- CsCl-type AuMg, at 15 GPa: EAM (force field) volume 17.0 Å³ per atom [expt.: AuMg (Pm-3m) at ambient pressure: volume 17.31 Å³/atom (diffraction)]
- CsErSe4 (space group P4/nbm), -0.8% uniaxial strain along [001]: DFT-PBEsol (remark: not the ground state) density of states within about 0.4 eV of the Fermi level 0.899 states/eV per atom, spin polarisation near the Fermi level -78.79 %, largest spin moment on one atom 2.644 μB, energy relative to the unstrained cell 0.248 meV/atom, uniaxial stress, positive in tension -0.450 GPa